Computed values

* potassium yttrium sulfide (KYS₂) in R3̄m, #166: PBE computed lowest direct band-gap energy E_dir 3.043 eV
* LaSi2NbO8 in I-4m2, (100) surface, 6.9 Å film: HSE06@PBE computed lowest direct band-gap energy E_dir 4.535 eV
* brucite (MgH₂O₂), two-dimensional crystal, 3 layers: PBE+D3 computed lowest direct band-gap energy E_dir 4.181 eV
* WMoS₂Se₂ in Pm, #6, two-dimensional crystal, 1 layer: PBE+D3(BJ) computed lowest direct band-gap energy E_dir 1.645 eV [experimental value: WMoS2Se2 (alloy, P63/mmc): optical gap 1.74 eV (nanostructure, UV-Vis absorbance)]
* (110) zinc-blende CdTe surface, 20.6 Å film: GLLB-SC computed lowest direct band-gap energy E_dir 1.948 eV [experimental value: bulk CdTe (cubic, F-43m): band gap 1.45 eV]
* La2O3 in P-3m1: HSE06 computed lowest direct band-gap energy E_dir 5.491 eV [experimental value: La2O3 (C-form, Ia-3): optical gap 5.6 eV (film, onset of strong absorption, UV absorption edge)]
* alpha-KHF2 in I4/mcm: PBE0@PBE computed lowest direct band-gap energy E_dir 10.25 eV
* (110) rock-salt KCl surface in Fm3̄m, #225, 13.3 Å film: LDA computed lowest direct band-gap energy E_dir 4.685 eV [experimental value: bulk KCl (Fm-3m): band gap 8.5 eV]
* CdHgTe2 in P3m1, (11-20) surface, 4.6 Å film: rSCAN computed lowest direct band-gap energy E_dir 2.182 eV
* (100) ordered In₀.₅Al₀.₅N surface in Pna2₁, #33, 5.8 Å film: HSE06@PBE computed lowest direct band-gap energy E_dir 2.442 eV [experimental value: In0.5Al0.5N (alloy, wurtzite, P63mc): optical gap 2.56 eV (film, sputtered on sapphire, degenerate n-type 10^20-10^21 cm-3, Burstein-Moss shifted)]
* indium aluminum phosphide (InAl₂P₃) in Cmc2₁, #36, (100) facet, 12.0 Å film: HSE06@PBE computed lowest direct band-gap energy E_dir 2.856 eV
* CsRbSnF6 in P3m1, (11-20) surface, 9.3 Å film: HSE06 computed lowest direct band-gap energy E_dir 7.343 eV
* (110) zinc-blende TiC surface in F4̄3m, #216, 6.7 Å film: HSE06 computed lowest direct band-gap energy E_dir 1.233 eV
* magnesium cadmium zinc oxide (Mg₂CdZnO₄) in R3m, #160, (112̄0) facet, 4.7 Å film: HSE06 computed lowest direct band-gap energy E_dir 2.443 eV
* (100) Pb₃S₂Se surface in Imm2, #44, 8.6 Å film: HSE06@PBE computed lowest direct band-gap energy E_dir 1.831 eV
* Pt4SeS7 in P3m1, sheet, 1 layer: PBE computed lowest direct band-gap energy E_dir 1.877 eV
* AlPO4 in P21, (001) surface, 9.0 Å film: HSE06 computed lowest direct band-gap energy E_dir 5.440 eV
* (010) SiO₂ surface in Pna2₁, #33, 7.0 Å film: HSE06@PBE computed lowest direct band-gap energy E_dir 5.572 eV [experimental value: bulk SiO2 (P42/mnm): optical gap 8.75 eV (single crystal, 290 K, optical absorption threshold)]
* (112̄0) MoSi₃C₄ surface in P3m1, #156, 6.2 Å film: r²SCAN+rVV10 computed lowest direct band-gap energy E_dir 0.215 eV
* (0001) β-Si₃N₄ surface, 5.9 Å film: HSE06@PBE computed lowest direct band-gap energy E_dir 3.628 eV [experimental value: bulk Si3N4 (Fd-3m): band gap 5.05 eV]
* sodium copper indium phosphide (Na₂CuInP₂) in P4̄m2, #115, (001) facet, 21.3 Å film: HSE06 computed lowest direct band-gap energy E_dir 0.798 eV
* (112̄0) In₂NP surface in R3m, #160, 5.7 Å film: LDA computed lowest direct band-gap energy E_dir 0.675 eV
* Zn₂PI in R3m, #160, two-dimensional crystal, 2 layers: PBE+D3 computed lowest direct band-gap energy E_dir 1.010 eV
* (010) NaBS₂ surface in P2₁/c, #14, 8.2 Å film: HSE06 computed lowest direct band-gap energy E_dir 3.263 eV